| Crystal | Symmetry | Case | Theory | Remark | Result | lab value |
|---|---|---|---|---|---|---|
| trigonal In2AlSbAs2 | P3m1, #156 | - | MACE-MPA-0 (machine-learned potential) | - | average volume per atom 29.3 Å^3/atom | - |
| triclinic CsSrBr3 (cesium strontium bromide) | P1, #1 | - | GLLB-SC | - | effective mass of electrons 0.41 m₀ | - |
| tetragonal ordered In0.5Ga0.5Te | P4/mmm, #123 | - | DFT (LDA) | - | average volume per atom 26.2 Å^3/atom | - |
| HfS2 (hafnium disulfide) | - | nanosheet | WC | - | valence band maximum below the vacuum level 6.33 eV | - |
| cubic perovskite lead metastannate | - | - | DFT (LDA) | - | average volume per atom 13.4 Å^3/atom | PbSnO3 (Fd-3m): volume = 15.39 Å³/atom (diffraction) |
| orthorhombic Ag2CuSn | Pmm2, #25 | +0.8% (001) biaxial strain | DFT-PBEsol | - | calculated energy band gap 0.00 eV | - |
| tetragonal CrVHfN3 | I4mm, #107 | - | WC | doubtful | electronic DOS in a window of about ±0.2 eV centered on the Fermi energy 0.497 states/eV per atom; electron spin polarization in an energy window around EF -31.81 %; highest spin moment of any atom 2.107 μB | - |
| monoclinic RbNiSn3O8 | Cm, #8 | - | PBE+U | - | calculated gap between occupied and unoccupied bands at the sampled k-points (may overestimate the band gap, reported as 0 below 0.1 eV) 0.23 eV | - |